Simulation summary

Formula	Symmetry	Case	Theory	Remark	Cell volume per atom [Å3/atom]	experimental value
Li2SrTaNbO7	I4mm	-2% uniaxial strain along [001]	MACE-MPA-0 (machine-learned potential)	-	12.3	-
ZnCu2	I4/mmm	-	PET-OMat-S (machine-learned potential)	-	12.6	-
YTaAg2Cu8	R3m	-	SevenNet-l3i5 (machine-learned potential)	-	14.3	-
GeSi7C8	P3m1	+1% uniaxial strain along [0001]	rVV10	-	10.9	-
rock salt scandium monosulfide	Fm-3m	-1.5% biaxial strain in the (110) plane	DFT (r2SCAN)	-	17.4	unstrained ScS (Fm-3m): volume 17.23 Å³/atom (diffraction)
Cd6S3Se2Te	Cm	+1% uniaxial strain along [100]	PET-OMat-S (machine-learned potential)	-	29.1	-
Al4P3As	Pm	+0.75% biaxial strain in the (100) plane	DFT-PBEsol	-	21.3	-
vacancy-ordered double perovskite cesium hexachlorostannate	-	+1.6% uniaxial strain along [001]	DFT-PBEsol	-	31.0	unstrained Cs2SnCl6 (Fm-3m): volume 30.77 Å³/atom (diffraction)
NaCl-type indium antimonide	-	+1% biaxial strain in the (001) plane	DFT-PBEsol	-	27.9	unstrained InSb (F-43m): volume 34.12 Å³/atom (diffraction)
ferroelectric lithium niobate	R3c	-	PET-OMat-S+D3(BJ) (machine-learned potential)	-	10.7	volume 10.62 Å³/atom (293 K, diffraction)
Fe2Sb	P4/nmm	-	rSCAN	not the ground state	16.0	-
Li3LaPBi	P3m1	-	DFT-PBE	-	21.1	-